Calculated properties

## beta-HgS in #216, uniaxial [001] strain of -0.5%
Stillinger-Weber (force field) results
V/N: 25.1 A^3/atom
lab value: unstrained HgS (F-43m): volume = 25.05 Å³/atom (diffraction)

## SbGa₃N₂As₂ in #156
PET-MAD-S 1.6 (machine-learned potential) results
remark: doubtful: this method may have relaxed the cell to another structure than the given one
elastic stiffness c44: 13.02 GPa

## NbTl₂FrS₄ in #121, under uniaxial strain of +1.6% in the [110] direction, other dimensions fixed
HSE06 results
theoretical bandgap: 3.38 eV

## Zn₂Cd₂LaBa in #164, same cell size and shape as BaLaAu₂Zn₂
HSE06 results
density of states within about 0.2 eV of the Fermi energy: 0.866 states/eV per atom